Computed values

When trigonal Ge3C (P3m1) (-1.2% (10-10) biaxial strain) is calculated with GGA-PBEsol, the DOS within ~0.2 eV of EF is 0.133 states/eV per atom, the strain energy Es is 3.477 meV per atom and the avg. in-plane stress (+ = tension) is -2.641 GPa. When Ir (+1.5% (111) biaxial strain) is calculated with GGA-PBE, the DOS within ~0.2 eV of EF is 0.990 states/eV per atom, the average Fermi velocity is 7.432 10⁵ m/s, the strain energy Es is 14.44 meV per atom and the avg. in-plane stress (+ = tension) is 10.37 GPa. We ran PBE+rVV10L on orthorhombic ZrNiSi2 (Pmn2_1) (+0.8% (001) biaxial strain) and found that its DOS within ~0.2 eV of EF is 0.288 states/eV per atom. When α-Ti (P6_3/mmc) is calculated with revPBE+SOC, the DOS within ~0.2 eV of EF is 1.028 states/eV per atom. We ran LAK on tetragonal Mo2Ti3N5 (I4/mmm) and found that its DOS within ~0.2 eV of EF is 0.499 states/eV per atom. When CoCu (Cmmm) (at 10 GPa) is calculated with r²SCAN+rVV10, the DOS within ~0.2 eV of EF is 0.667 states/eV per atom, the average Fermi velocity is 4.330 10⁵ m/s, the spin polarisation near the Fermi level is -59.48 % and the highest spin moment of any atom is 1.815 μB. We ran WC on hexagonal ScAuSi (P-6m2) (-0.5% (0001) biaxial strain) (remark: doubtful: the average over energy may be far from the value at the Fermi level itself, and can even change the other way) and found that its DOS within ~0.2 eV of EF is 0.382 states/eV per atom. When tetragonal RbScRu2O6 (I-42m) (in the KScRu2O6 lattice) is calculated with WC, the DOS within ~0.2 eV of EF is 0.649 states/eV per atom. We ran BLYP on orthorhombic Nb2VN3 (Immm) and found that its DOS within ~0.2 eV of EF is 0.595 states/eV per atom, its spin polarisation near the Fermi level is 37.14 % and its highest spin moment of any atom is 1.606 μB. We ran r²SCAN on monoclinic TiPdNi2Si4 (Pm) and found that its DOS within ~0.2 eV of EF is 0.533 states/eV per atom. When monoclinic BaNi2As2 (C2/m) is calculated with GGA-PBE, the DOS within ~0.2 eV of EF is 0.755 states/eV per atom. When trigonal ZrSiGe2 (P3m1) is calculated with WC, the DOS within ~0.2 eV of EF is 0.491 states/eV per atom and the average Fermi velocity is 2.056 10⁵ m/s. We ran GGA-PBE on beta-FeB (Pnma) (+2.25% uniaxial strain along [010]) and found that its DOS within ~0.2 eV of EF is 0.815 states/eV per atom, its spin polarisation near the Fermi level is -73.51 %, its highest spin moment of any atom is 1.209 μB, its strain energy Es is 3.068 meV per atom and its axial stress under uniaxial loading (tensile positive) is 5.289 GPa. In the lab, unstrained FeB (Pnma) shows an ordered moment of 1.1 μB (for Fe, 4 K, magnetisation). We ran TPSS on monoclinic W3Mo (P2/m) (uniaxial strain ε = +1.5% along [100]) and found that its DOS within ~0.2 eV of EF is 0.479 states/eV per atom. When orthorhombic Ti2NBr (Pmm2) (+1.5% (001) biaxial strain) is calculated with GGA-PBE, the DOS within ~0.2 eV of EF is 0.566 states/eV per atom, the average Fermi velocity is 2.148 10⁵ m/s, the strain energy Es is 5.501 meV per atom and the avg. in-plane stress (+ = tension) is 4.206 GPa. We ran WC on orthorhombic ZrMoGeSi3 (Amm2) and found that its DOS within ~0.2 eV of EF is 0.401 states/eV per atom. When Y2InGa5 (I4/mmm) is calculated with GGA-PBEsol (remark: doubtful), the DOS within ~0.2 eV of EF is 0.382 states/eV per atom. When trigonal MoNbS2Se2 (P3m1) is calculated with GGA-PBE, the DOS within ~0.2 eV of EF is 0.469 states/eV per atom. We ran revPBE on zinc-blende GaBi (F-43m) and found that its DOS within ~0.2 eV of EF is 0.119 states/eV per atom. We ran GGA-PBE on hexagonal MoReSe4 (P-6m2) and found that its DOS within ~0.2 eV of EF is 0.612 states/eV per atom. We ran GGA-PBE on trigonal TlVCSn (P3m1) and found that its DOS within ~0.2 eV of EF is 0.625 states/eV per atom and its average Fermi velocity is 2.477 10⁵ m/s. We ran DFT-LDA on rhombohedral PbZnTe2 (R-3m) and found that its DOS within ~0.2 eV of EF is 0.179 states/eV per atom, its average Fermi velocity is 6.226 10⁵ m/s, its Hill shear modulus is 25.62 GPa, its polycrystalline Young's modulus (Hill) is 67.73 GPa, its C11 is 89.51 GPa and its C12 is 45.93 GPa. We ran revPBE on tetragonal Mn6Cd2CN (P4/mmm) and found that its DOS within ~0.2 eV of EF is 0.559 states/eV per atom, its spin polarisation near the Fermi level is -35.95 % and its highest spin moment of any atom is 3.190 μB. We ran PBEsol+D3(BJ) on cubic Li2AuGe (F-43m) and found that its DOS within ~0.2 eV of EF is 0.245 states/eV per atom and its average Fermi velocity is 10.07 10⁵ m/s. We ran GGA-PBE on rhombohedral TiHfCN (R3m) (uniaxial strain ε = +1.5% along [0001]) and found that its DOS within ~0.2 eV of EF is 0.314 states/eV per atom, its average Fermi velocity is 6.414 10⁵ m/s, its strain energy Es is 3.315 meV per atom and its axial stress under uniaxial loading (tensile positive) is 6.360 GPa. We ran GGA-PBE on cubic As (Pm-3m) and found that its DOS within ~0.2 eV of EF is 0.420 states/eV per atom and its average Fermi velocity is 16.30 10⁵ m/s. We ran GGA-PBEsol on IrPt2NiSi4 (Pm) and found that its DOS within ~0.2 eV of EF is 0.246 states/eV per atom. When MgB (P63/mmc) is calculated with optB88-vdW, the DOS within ~0.2 eV of EF is 0.247 states/eV per atom and the average Fermi velocity is 10.08 10⁵ m/s. We ran r²SCAN on tetragonal LiCu2 (I4/mmm) and found that its DOS within ~0.2 eV of EF is 0.293 states/eV per atom. We ran GGA-PBEsol on tetragonal Cd5OSe4 (I4/mmm) and found that its DOS within ~0.2 eV of EF is 0.099 states/eV per atom. When CaMg2 (I4/mmm) is calculated with DFT-LDA, the DOS within ~0.2 eV of EF is 0.562 states/eV per atom. When monoclinic Ti2TaNbN4 (P2/m) (at 8 GPa) is calculated with GGA-PBEsol, the DOS within ~0.2 eV of EF is 0.429 states/eV per atom.